TlNaBi2Ti4O12 (Amm2) was studied in DFT-PBEsol, where its formation energy from the elements equals -2.41 eV atom⁻¹.
LaIr₂Ga₂ (I4/mmm) was studied in DFT-HSE06, where its mean atomic volume equals 18.8 Å³/atom.
Sr2Pd4As3Pb (P-4m2) was studied in DFT-r2SCAN, where its N(E) within ~0.2 eV of EF equals 0.544 states/eV per atom.
Mg₃Y₄Ga (P4/mmm) (+4.5% biaxial strain parallel to (001)) was studied in DFT-PBEsol, where its N(E) within ~0.2 eV of EF equals 1.069 states/eV per atom, its energy relative to the unstrained structure equals 15.02 meV/atom and its ⟨σ∥⟩ (tension positive) equals 2.217 GPa.
Within WC, nickeline (nickel arsenide) (+3% biaxial strain parallel to (10-10)) is found to have a mean atomic volume of 14.4 Å³/atom. In the lab, unstrained NiAs (P63/mmc) shows a volume of 14.07 Å³/atom (diffraction).
SrPS₄ (P-1) was studied in TASK, where its calculated min. direct gap equals 2.969 eV.
Within DFT-HSE06, NbAl₈ (I4/mmm) is found to have a softest optical mode frequency at q = 0 (negative if unstable) of 104.6 cm-1.
Within DFT (LDA), ordered PtRuGe₀.₅Si₁.₅ (Pm) (with the lattice vectors of Pt₂Ni₂GeSi₃) is found to have a N(E) within ~0.2 eV of EF of 0.572 states/eV per atom.
Within DFT-HSE06, ordered Mg₁.₅Hg₀.₅Au (P4/mmm) is found to have a N(E) within ~0.2 eV of EF of 0.241 states/eV per atom.
Within r2SCAN+D3(BJ), nitrogen (R-3c) (at 2 GPa) (remark: doubtful: the pseudopotential, basis or grid may have caused an error) is found to have a mean atomic volume of 15.5 Å³/atom.
Within DFT-HSE06, Ga₅AlN₃P₃ (P3m1) (with the lattice vectors of Ga₅AlN₃As₃) is found to have a calculated bandgap of 0.00 eV.
Within DFT-r2SCAN, In₂NP (P3m1) (P3m1 atomic arrangement with 38% mixed pairs) is found to have a ΔE relative to the P3m1 ordered structure (25% unlike pairs) of 9.677 meV/atom.
Within DFT-r2SCAN, PdNi7Si8 (Cm) (+1% biaxial strain in the (010) plane) is found to have a lattice parameter along the a axis of 11.42 Å, a b of 6.562 Å, a cell parameter along the c axis of 5.269 Å, a density ρ of 6.239 g/cc, an average nearest-neighbor distance of 2.286 Å and a min. Ni–1NN distance of 2.254 Å.
Ni₂Cu₃ (Immm) (biaxially strained by +2% in the (100) plane, cell otherwise fixed) was studied in DFT-r2SCAN, where its calculated bandgap equals 0.00 eV.
Within DFT (LDA), Hg₃SnSeTe₃ (R3m) is found to have a N(E) within ~0.2 eV of EF of 0.337 states/eV per atom.
Within rVV10, MgS (R3m) is found to have a hole effective mass mh* harmonically averaged over directions of 0.745 m_0.